DFT results

Compound	Space group	Case	Functional	Remark	Highest phonon wavenumber at q = 0 (without LO–TO splitting) [cm-1]	observed
AgInSSe	I2$_{1}$2$_{1}$2$_{1}$	-	PBEsol	without LO-TO splitting	300	-
Mo$_{4}$Al$_{3}$Pt	Fmm2	-	SevenNet-l3i5 (machine-learned potential)	without LO-TO splitting	309	-
Ga2AlBAs4	R3m	-	PET-MAD-S 1.6 (machine-learned potential)	without LO-TO splitting	627	-
zinc blende SrO	-	-	r²SCAN+D3(BJ)	without LO-TO splitting	331	SrO (Fm-3m): highest zone-centre phonon 224.2 cm⁻¹ (TO mode)
Sc$_{6}$Sn$_{2}$C	Fm-3m	-	PBEsol	without LO-TO splitting	525	-
TaTiGe	I4/mmm	-	SevenNet-l3i5 (machine-learned potential)	without LO-TO splitting	304	-
LiIrS$_{2}$	P-3m1	-	HISS	without LO-TO splitting	356	-
NbNi3	Pmmn	+0.8% biaxial strain in the (010) plane	PET-OMat-S (machine-learned potential)	without LO-TO splitting	253	-
Pb$_{4}$ZnS$_{3}$Se$_{2}$	R3m	lattice fixed to that of Pb$_{4}$CdS$_{3}$Se$_{2}$	r2SCAN	without LO-TO splitting	235	-
Hf$_{3}$NbC$_{2}$N$_{2}$	P4mm	-	PBEsol	without LO-TO splitting	592	-
MgTa2O6	P42/mnm	+1.5% biaxial strain in the (001) plane	PBEsol	without LO-TO splitting	854	-
SrCdZn	P4/nmm	-	PBEsol	without LO-TO splitting	139	-